DFT results

| crystal | symmetry | system | theory | remark | result | lab value |
|---|---|---|---|---|---|---|
| potassium tetracyanidocuprate(I) | R3c | - | r2SCAN+rVV10 | - | shear elastic modulus 8 GPa; tensile modulus 21 GPa | - |
| CoSO4 | Cmcm | - | r2SCAN+U | - | V/N 11.2 Å^3/atom | CoSO4 (Pnma): volume 11.45 Å³/atom (diffraction) |
| NaTiW5Si12N24 | Pm | - | r2SCAN+rVV10 | - | total magnetic moment per atom 0.00 μB per atom | - |
| CuGeSiP3 | Cm | phosphorus vacancy | a hydrogen-like model (on r2SCAN's band mass) | a hydrogen-like estimate | defect acceptor ionization energy EA − EV calculated with HSE06 0.05 eV; HSE06 energy separation between the deepest anion vacancy level and the nearer band edge 0.05 eV | - |
| KSr15MgAl7Nb8O48 | R3m | - | r2SCAN | - | ΔEf -3.19 eV/atom | - |
| Th2BeGa2Si3 | P63/mmc | - | r2SCAN | - | total magnetic moment per atom 0.00 μB per atom | - |
| K2SeCl4 | I4/mmm | (3 0 1) face | r2SCAN+rVV10 | - | surface energy σ 0.24 J m⁻² | - |
| MgAl2GeSb4 | I-42m | (102) surface | r2SCAN+rVV10 | - | ionization potential 4.98 eV | - |
| gold | Im-3m | - | r2SCAN | - | calculated band gap 0.00 eV | Au (Fm-3m): band gap 0 eV (a metal, no gap) |
| Bi2HgZr4N3 | P-3m1 | - | r2SCAN | - | crystallographic density Dx 9.11 g/cm^3; cohesive energy (E_coh) 5.43 eV/atom; N(EF) 0.32 per eV per atom | - |
| Y7TcSi8O28 | P1 | - | r2SCAN | - | K0 115 GPa | - |
| CuCd2InSe4 | I-42m | - | DD-r2SCANH with spin-orbit coupling | - | Eg^dir − Eg (DD-r2SCANH) 0.00 eV | - |
| MgZnGaBr7 | Cc | (0 1 0) face | r2SCAN | - | surface energy σ 0.13 J m⁻² | - |
| Ba8Sr8Ca7GdTaMo7O48 | P1 | - | r2SCAN | - | V/N 14.4 Å^3/atom | - |
| I-copper tungsten sulfide | - | (0 0 1) face | r2SCAN | - | ionization potential 5.87 eV | - |
| PtSbAs | Pbca | (0 0 1) face | r2SCAN+rVV10 | - | work function 4.89 eV | - |
| Mo3Fe3SiP2 | P-62m | - | r2SCAN | - | crystallographic density Dx 8.05 g/cm^3; energy above the convex hull of competing phases 57 meV per atom; cohesive energy (E_coh) 5.08 eV/atom; N(EF) 0.67 per eV per atom | - |
| Co2Zr9S6 | P-62m | - | r2SCAN | - | K0 84 GPa | - |
| CuGe | P213 | - | r2SCAN | - | total magnetic moment per atom 0.00 μB per atom | - |
| Ba2Sc12Pd10CuSb12S2 | P-4m2 | - | r2SCAN | - | crystallographic density Dx 6.54 g/cm^3; energy above the convex hull of competing phases 39 meV per atom; cohesive energy (E_coh) 4.63 eV/atom; N(EF) 0.14 per eV per atom | - |
| Ni6RuZn | I41/amd | interstitial H | r2SCAN | - | binding energy of an extra hydrogen atom to the host lattice -0.07 eV; partial atomic volume of a single added H atom 2.5 Å³; net spin moment change of the simulation cell after inserting one hydrogen atom -0.90 μ_B; loss of net moment upon insertion of a single hydrogen atom 0.90 μ_B | - |
| La3YTe6 | R3 | - | HSE06 | - | calculated band gap 2.18 eV | - |
| Ir7Cu | Fm-3m | - | r2SCAN | - | V/N 14.0 Å^3/atom | - |
| K2Li4SrGe8Si16P24 | P4/m | - | r2SCAN | - | V/N 22.0 Å^3/atom | - |
| Zn6Ga2O9 | P-31m | - | r2SCAN | - | ΔEf -1.64 eV/atom | - |
| CuMn14S14At | I-4 | - | HSE06 | - | crystallographic density Dx 3.65 g/cm^3; energy above the convex hull of competing phases 34 meV per atom | - |
| O1-cobalt(IV) oxide | P-3m1 | - | r2SCAN | - | crystallographic density Dx 4.92 g/cm^3; cohesive energy (E_coh) 4.47 eV/atom | - |
| Pb15TiO17 | Pmm2 | - | r2SCAN+rVV10 | - | ΔEf -1.47 eV/atom | - |
| NbGe | P213 | - | HSE06 | - | calculated band gap 0.00 eV | - |
| HfTiNb2C4 | P2/m | - | r2SCAN, for its lowest face | - | surface formation energy per unit area 1.61 J m⁻²; work function Φ 3.55 eV | - |
| LiMg6GaTe8 | F-43m | - | HSE06 | - | calculated Eg^SOC 1.14 eV | - |
| Fe3Ge | Fm-3m | (1 1 0) face, slab: large | BEEF-vdW, on RPBE's structures | - | N adsorption energy (BEEF-vdW) -0.66 eV; O adsorption energy (BEEF-vdW) -0.78 eV; E_ads(N) − E_ads(O) (BEEF-vdW) 0.12 eV | - |